Simulation summary

Q: What does r²SCAN give for Pt₁₆ZrBi (C2/m) (remark: without LO-TO splitting)?
A: The maximum zone-center phonon frequency (no LO-TO splitting) is 199 1/cm.

Q: What does rev-vdW-DF2 give for ordered Ga₂S₂Te₀.₅Se₀.₅ (Cm)?
A: The formation energy from the elements is -0.6 eV per atom.

Task: estimate the PET-OMAD-S (machine-learned potential) result for Sc₂AuAg (Pmma) (remark: without LO-TO splitting).
Answer: maximum zone-center phonon frequency (no LO-TO splitting) 216 1/cm

Task: estimate the MACE-MPA-0 (machine-learned potential) result for Pb3Se4 (Pbam).
Answer: bulk modulus B0 16 GPa

Task: estimate the PET-OMat-S (machine-learned potential) result for Ta₇W₅ (Cmmm).
Answer: bulk modulus B0 222 GPa

Q: What does GFN1-xTB (tight binding) give for Ge₅Si₄C (Imm2) (+0.5% biaxial strain in the (001) plane)?
A: The cell volume per atom is 20 Å³ per atom.

Q: What does r²SCAN give for HgZnSe2 (Cm) (+1.5% uniaxial strain along [11-20])?
A: The cell volume per atom is 26 Å³ per atom.

Q: What does r²SCAN give for ordered Ba₀.₅Sr₀.₅Ga (P-1) (P-1 order with 67% unlike pairs) (remark: doubtful: the cells may differ in a second way, such as a distortion that only some of them made, so their differences needn't come from the stated change)?
A: The cell volume per atom is 37 Å³ per atom.

Task: estimate the PET-OMat-S (machine-learned potential) result for HgZn₅Se₂Te₄ (P3m1).
Answer: formation energy from the elements -0.5 eV per atom

Task: estimate the r²SCAN result for LiNbCoAl (F-43m) (-1.6% uniaxial strain along [110]).
Answer: calculated direct gap Eg,dir 1.122 eV

Q: What does r²SCAN give for CsKUBr₆ (F-43m)?
A: The formation energy from the elements is -1.9 eV per atom.

Task: estimate the r²SCAN result for La₄Pd₃Rh (P-1) (-1% biaxial strain in the (001) plane).
Answer: cell volume per atom 25 Å³ per atom

Q: What does B1WC give for B4SbAs3 (P-43m)?
A: The calculated direct gap Eg,dir is 1.854 eV.

Task: estimate the r²SCAN result for Cs₂LiNF₆ (Fm-3m) (at 9 GPa).
Answer: electron effective mass 1.87 m0

Task: estimate the GGA-PBEsol result for ordered Hg₀.₂₅Mg₀.₇₅Se₀.₅Te₀.₅ (R3m).
Answer: electron effective mass 0.09 m0

Task: estimate the GGA-PBEsol result for ordered Y₃Sc₀.₅In₀.₅N₄ (P2/m).
Answer: electron effective mass 0.21 m0

Task: estimate the r²SCAN result for RbNa5As2 (Immm) (-1% biaxial strain in the (010) plane).
Answer: total energy per atom referenced to zero strain 0.886 meV atom⁻¹ and average in-plane stress (tensile positive) -0.405 GPa

Task: estimate the r²SCAN result for Y₄In₂O (P2₁/m).
Answer: formation energy from the elements -1.3 eV per atom

Task: estimate the GGA-PBEsol result for NaO₂I (C2/c) (remark: doubtful).
Answer: ⟨ε∞⟩ 5.401 and direction-averaged n(0) 2.324

In experiments on unstrained Bi2O2Se (I4/mmm), the electron mass is 0.13 m_e (in the basal plane, Shubnikov-de Haas oscillations).
Q: What does HSE give for Bi₂O₂Se (I4/mmm) (-2.4% uniaxial strain along [100])?
A: The electron effective mass is 0.19 m0.

Q: What does v2-sregTM give for Fe₂CoMn₃ (P2/m) (at 12 GPa)?
A: The electronic density of states near the Fermi level (within about 0.4 eV) is 1.069 states/eV per atom and the maximum local spin moment is 1.361 μB.

Task: estimate the r²SCAN result for Ga₂Al₄P₃Sb₃ (P-4m2) (-2.4% biaxial strain in the (001) plane).
Answer: cell volume per atom 24 Å³ per atom

Task: estimate the r²SCAN+rVV10 result for B₂NSb (P3m1).
Answer: electronic density of states near the Fermi level (within about 0.4 eV) 0.208 states/eV per atom

Q: What does r²SCAN give for GaB₂N₂P (P3m1)?
A: The electron effective mass is 0.33 m0.